How well do first-principles methods describe ErB2C2 (P4/mbm)?

Volume
- calculated, r²SCAN: 9.9 Å³/atom
- calculated, GGA-PBE: 9.99 Å³/atom
- measured: 9.97 Å³/atom (diffraction)